Calculated properties

InAl2N3 (indium aluminum nitride) (P3m1) (-4.5% biaxial strain in the (0001) plane) was studied in GLLB-SC, where its calculated direct gap Eg,dir equals 1.882 eV. Within SevenNet-l3i5 (machine-learned potential), BiRuAl2O6 (bismuth ruthenium aluminum oxide) (R3) (remark: without LO-TO splitting) is found to have a highest-frequency Γ mode without LO–TO splitting of 645 1/cm. IrCuAl intermetallic (P3m1) was studied in PET-OMat-S (machine-learned potential), where its lowest ω_opt(Γ) (< 0 if imaginary) equals 84.34 1/cm. TlSrHg2 (Fm-3m) was studied in DFT-LDA, where its average DOS within approximately ±0.2 eV of the Fermi level equals 0.437 states/eV per atom and its mean carrier speed at the Fermi energy equals 9.813 10⁵ m/s. Within DFT (PBE), BaMnPbBi intermetallic (Imm2) (+3.6% uniaxial strain along [001]) is found to have a length of lattice vector a of 4.504 Å, a lattice parameter b of 4.602 Å, a c lattice constant of 25.79 Å, a density of 7.561 g cm⁻³, a mean distance to the closest neighbouring atom of 3.128 Å and a minimum distance from Ba to its nearest neighbors of 3.574 Å. antiperovskite Fe3RhN was studied in DFT (PBE), where its magnetization M equals 1.81 μB/atom. In experiments on it, the saturation moment per atom is 1.66 μB (powder, saturation magnetisation). Within SevenNet-0+D3(BJ) (machine-learned potential), 2H-SnS2 (P-3m1) is found to have a volume of 22.7 A^3/atom. Within r2SCAN meta-GGA, Rb3Ni2F7 (rubidium nickel fluoride) (I4/mmm) is found to have a magnetization M of 0.00 μB/atom.